Compound	Space group	System	experiment	Functional	Remark	Result
SiGe4C3	P-43m	-	-	GFN1-xTB (tight binding)	-	highest Γ-point phonon frequency of the simulation cell 521.5 cm-1
hexagonal HfB2	-	Ga_B center, 1 in 16	-	GGA-PBEsol	-	D(E) averaged from about 0.4 eV below to about 0.4 eV above E_F 0.093 states/eV per atom
intermetallic TiTa2Co9	Cmmm	-	-	WC	-	D(E) averaged from about 0.4 eV below to about 0.4 eV above E_F 1.190 states/eV per atom
intermetallic Mg2PdAg	Cmmm	Hg_Ag center, under +1.2% of biaxial strain in the (110) plane, 1 in 8	-	AM05	doubtful: it includes the strain energy of another functional's geometry	substitution energy E_sub -0.22 eV
InGaO2	P3m1	sheet, 1 layer	-	DFT-LDA	-	D(E) averaged from about 0.2 eV below to about 0.2 eV above E_F 0.123 states/eV per atom
InGaAsSb	P3m1	(11-20) surface, 8.6 Å film	-	GGA-PBEsol	-	valence band maximum below the vacuum level 4.88 eV
Hf2GeSiO8	I-4	neutral O vacancy (next to 1 Ge), 24-atom cell	-	GGA-PBEsol	-	largest atomic shift in the host crystal 0.345 angstrom
barium manganese cobalt arsenide BaMnCoAs2	I-4m2	(100) face, 6.0 Å film	-	GGA-PBE	-	D(E) averaged from about 0.2 eV below to about 0.2 eV above E_F 0.640 states/eV per atom; spin polarisation in the vicinity of the Fermi level -7.50 %; largest on-site spin moment 3.383 μ_B
HgZnS2	P3m1	-	-	GGA-PBEsol	-	CBM effective mass 0.06 m_0
Al2 As1 Ga1 Sb2	P3m1	neutral Ga_i center, 24-atom cell	-	PBEsol+D3(BJ)	doubtful	net magnetic moment of the simulation cell (spin only) 0.000 μ_B; largest on-site spin moment 0.000 μ_B
magnesium beryllium cadmium telluride Mg2BeCd2Te5	R3m	(11-20) face, 6.8 Å film	-	GGA-PBE	-	valence band maximum below the vacuum level 5.49 eV
Ag2CuSn	P21/m	(010) surface, 4.6 Å film	-	GGA-PBE	-	D(E) averaged from about 0.2 eV below to about 0.2 eV above E_F 0.490 states/eV per atom
O6 Te1 Y2(10-11) surface	R-3	4.9 Å film	-	MACE-MPA-0 (machine-learned potential)	-	surface energy per unit area 0.75 J/m²
barium telluride BaTe3	P-421m	(100) face, 4.0 Å film	-	HSE	-	calculated lowest direct bandgap 1.678 eV
intermetallic MgCePd	P-62m	In_Pd center (9-fold site), 1 in 9	-	GGA-PBEsol	-	lattice parameter a 7.516 angstrom; cell length c 4.098 angstrom; doped-site bond distance d_avg, averaged over the 9 nearest neighbours 3.099 angstrom; volumetric strain based on volume per atom 2.333 %
HgZnSSe	P3m1	neutral Zn vacancy (next to 3 S and 1 Se), 32-atom cell	-	GGA-PBE	-	calculated largest energy gap near the Fermi level 0.644 eV; calculated energy gap between occupied and unoccupied states 0.000 eV
titanium cobalt germanide TiCo6Ge6	P6/mmm	-	-	GGA-PBEsol	-	heat of formation -0.35 eV per atom
F2 N2 Si1 Zr1	-	(010)-cut slab, about 7 Å thick (on the ordered crystal's own axes)	-	GGA-PBEsol	-	valence band maximum below the vacuum level 5.94 eV
ordered Hf0.5Ti0.5N	P4/mmm	Nb_Hf center, 1 in 8	-	vdW-DF-cx	-	D(E) averaged from about 0.4 eV below to about 0.4 eV above E_F 0.377 states/eV per atom
tantalum titanium carbide Ta3TiC4	Cmmm	neutral V_Ti center, 32-atom cell	-	GGA-PBEsol	-	D(E) averaged from about 0.4 eV below to about 0.4 eV above E_F 0.265 states/eV per atom
Ge2 Mo1 Si2 W1(100) surface	C2/m	8.1 Å film	-	GGA-PBE	-	WF 4.46 eV
tantalum niobium tungsten oxide TaNbW2O8	Cmm2	-	-	WC	doubtful: it includes the strain energy of another functional's geometry	alloy formation enthalpy from the P-421m parent compounds NbWO4 and TaWO4 -1.276 meV per atom
tin phosphide SnP3	R-3m	neutral V_P center, 32-atom cell, P-rich	-	GGA-PBE	-	formation enthalpy 1.28 eV
rubidium nickel telluride Rb2NiTe2	Immm	(010) face, 12.3 Å film	-	GGA-PBE	-	WF 3.65 eV
intermetallic LiAl3	-	(100)-cut slab, about 10 Å thick, with Pb for the outermost Al	-	GGA-PBE	-	WF 3.72 eV
hafnium zirconium titanium nitride HfZr2Ti2N5	C2/m	Ta_Zr center, 25% Ta	-	GGA-PBEsol	-	D(E) averaged from about 0.4 eV below to about 0.4 eV above E_F 0.383 states/eV per atom
rhodium nickel arsenide RhNiAs	P4/nmm	-	-	r²SCAN	-	D(E) averaged from about 0.2 eV below to about 0.2 eV above E_F 0.148 states/eV per atom
zinc oxide ZnO	F-43m	-	ZnO (P63mc): volume 11.80 Å³/atom (diffraction)	GGA-PBE	-	volume 12.4 Å3/atom
cobalt nickel silicide CoNi3Si8	Pm-3m	Zn_Si center, 1 in 16	-	GGA-PBE	-	D(E) averaged from about 0.4 eV below to about 0.4 eV above E_F 0.224 states/eV per atom
indium gallium aluminum phosphide In3GaAlP5	R3m	(11-20) face, 8.1 Å film	-	r²SCAN	-	valence band maximum below the vacuum level 5.61 eV
InGaAs2	P3m1	Ge substituting for As (next to 1 Ga and 3 In), 1 in 18	-	WC	doubtful: it includes the strain energy of another functional's geometry	substitution energy E_sub 1.10 eV
zinc selenide ZnSe	-	(10-10)-cut slab, about 14 Å thick, with S for the outermost Se	-	GGA-PBEsol	-	calculated lowest direct bandgap 1.681 eV